First-principles data

Task: estimate the HISS result for a (001) film of CsHg2GaSe4 (about 9 Å thick (on the ordered crystal's own axes), with Cu for the outermost Hg).
Answer: valence band maximum below the vacuum level 6.1 eV

Q: What does PBEsol give for the (010) facet of lithium orthotantalate (Li₃TaO₄) (C2/m) (slab thickness = 4.6 Å)?
A: The valence band maximum below the vacuum level is 5.8 eV.

Q: What does PBEsol give for a (100) thin film of NiRb₂Sb₂ (~7 Å thick, indexed on the ordered crystal's axes)?
A: The valence band maximum below the vacuum level is 2.4 eV.

Q: What does TM give for Ga₂HgSe₂ (010) (C2/m) (slab thickness = 9.3 Å)?
A: The valence band maximum below the vacuum level is 5.0 eV.

Task: estimate the r²SCAN+D3(BJ) result for the (101) facet of mercury sulfide (HgS) (P4₂/mnm) (slab thickness = 14.4 Å).
Answer: valence band maximum below the vacuum level 6.0 eV
Experiment gives HgS (phase not stated) an ionisation energy of 5.9 eV (photoelectric threshold).

Task: estimate the HSE06 result for HgS₃Se₂Zn₄ (100) (Imm2) (slab thickness = 7.9 Å).
Answer: valence band maximum below the vacuum level 6.3 eV

Q: What does HISS give for AlO₄W (010) (P2₁/c) (slab thickness = 9.0 Å)?
A: The valence band maximum below the vacuum level is 5.4 eV.

Task: estimate the LDA result for the (100) facet of gallium(II) sulfide (GaS) (Pnnm) (slab thickness = 10.4 Å).
Answer: valence band maximum below the vacuum level 5.8 eV
When GaS (P63/mmc) is measured, the ionisation energy is 6.5 eV (ultraviolet photoemission in ultrahigh vacuum).

Task: estimate the HSE12s result for the (010) facet of alumina (Al₂O₃) (P2₁/c) (slab thickness = 6.0 Å).
Answer: valence band maximum below the vacuum level 9.0 eV

Task: estimate the r2SCAN result for a (100) thin film of Al₂SrTe₄ (~12 Å thick, indexed on the ordered crystal's axes).
Answer: valence band maximum below the vacuum level 5.8 eV

Task: estimate the HSEsol result for a (100) thin film of Bi₂CsF₇ (thickness t ≈ 7 Å (ordered-cell indices), H substitution at the outermost F sites).
Answer: valence band maximum below the vacuum level 7.4 eV

Q: What does r²SCAN+D3(BJ)-ATM give for the (010) facet of strontium iodide (SrI₂) (Pbca) (slab thickness = 22.7 Å)?
A: The valence band maximum below the vacuum level is 6.8 eV.

Q: What does WC give for the (100) surface of In5PAs4 (Imm2) (8.6 Å film)?
A: The valence band maximum below the vacuum level is 4.9 eV.

Q: What does PBEsol give for a (010) thin film of AcLaS₄ (~8 Å thick, indexed on the ordered crystal's axes)?
A: The valence band maximum below the vacuum level is 4.4 eV.

Task: estimate the LDA result for Al₄AsInSb₄ (112̄0) (R3m) (slab thickness = 8.7 Å).
Answer: valence band maximum below the vacuum level 5.1 eV

Task: estimate the PBEsol result for the (110) facet of calcium squarate (CaC₄O₄) (I4₁/amd) (slab thickness = 4.9 Å).
Answer: valence band maximum below the vacuum level 6.8 eV

Task: estimate the r2SCAN result for a 2D slab of Mo₂Se₃Te (remark: doubtful).
Answer: valence band maximum below the vacuum level 5.6 eV

Task: estimate the PBEsol result for a (100) thin film of GaInN₂ (approximately 8 Å in thickness, {11-20}-oriented in the parent hexagonal frame, scandium in place of the outermost indium).
Answer: valence band maximum below the vacuum level 4.5 eV

Q: What does HSE06 give for the (11-20) surface of Li2Nb2Se3S (P3m1) (6.9 Å film)?
A: The valence band maximum below the vacuum level is 4.2 eV.

Q: What does r2SCAN give for Al₃As₂GaSb₂ (112̄0) (P3m1) (slab thickness = 8.3 Å)?
A: The valence band maximum below the vacuum level is 5.4 eV.

Task: estimate the r²SCAN+D3(BJ)-ATM result for double perovskite Ca₂O₆OsSc (010) (slab thickness = 8.4 Å) (remark: not the ground state).
Answer: valence band maximum below the vacuum level 4.8 eV

Task: estimate the r2SCAN result for a (001) thin film of calcium hexafluorotitanate (CaTiF₆) (ca. 8 Å thick, outermost fluorine exchanged for hydrogen).
Answer: valence band maximum below the vacuum level 7.3 eV

Task: estimate the r2SCAN result for the (010) surface of Ba2PdPH (P21/m) (4.4 Å film).
Answer: valence band maximum below the vacuum level 2.8 eV

Q: What does r2SCAN give for the (010) surface of Sr3Cd2P4 (C2/m) (6.4 Å film) (remark: doubtful: the cells may differ in a second way, such as a distortion that only some of them made, so their differences needn't come from the stated change)?
A: The valence band maximum below the vacuum level is 3.3 eV.

Task: estimate the HSE06 result for Nb₂O₈TaV (010) (Imm2) (slab thickness = 3.4 Å) (remark: not the ground state).
Answer: valence band maximum below the vacuum level 6.2 eV

Task: estimate the PBEsol result for Hg₃Te₅Zn₂ (100) (Imm2) (slab thickness = 6.7 Å).
Answer: valence band maximum below the vacuum level 5.0 eV

Task: estimate the GAM result for a 2D slab of Hf₃Pt₂Se₁₀ (C2/m) (2-layer).
Answer: valence band maximum below the vacuum level 5.2 eV

Q: What does r²SCAN+D3(BJ)-ATM give for a sheet of AsNbO4 (P-1) (1 layer)?
A: The valence band maximum below the vacuum level is 6.7 eV.

Q: What does HSE12 give for the (112̄0) facet of magnesium hexafluorostannate (MgSnF₆) (R3̄) (slab thickness = 5.3 Å) (remark: doubtful: the cells may differ in a second way, such as a distortion that only some of them made, so their differences needn't come from the stated change)?
A: The valence band maximum below the vacuum level is 12.0 eV.

Q: What does HSE06+D3 give for a 2D slab of hafnium disulfide (HfS₂) (R3̄m) (1 ML)?
A: The valence band maximum below the vacuum level is 7.0 eV.

Task: estimate the r2SCAN result for the (11-20) surface of UV2O6 (P-31m) (9.9 Å film).
Answer: valence band maximum below the vacuum level 4.8 eV

Q: What does HSE06 give for Br₆CsGeSb (112̄0) (P312) (slab thickness = 7.2 Å)?
A: The valence band maximum below the vacuum level is 6.7 eV.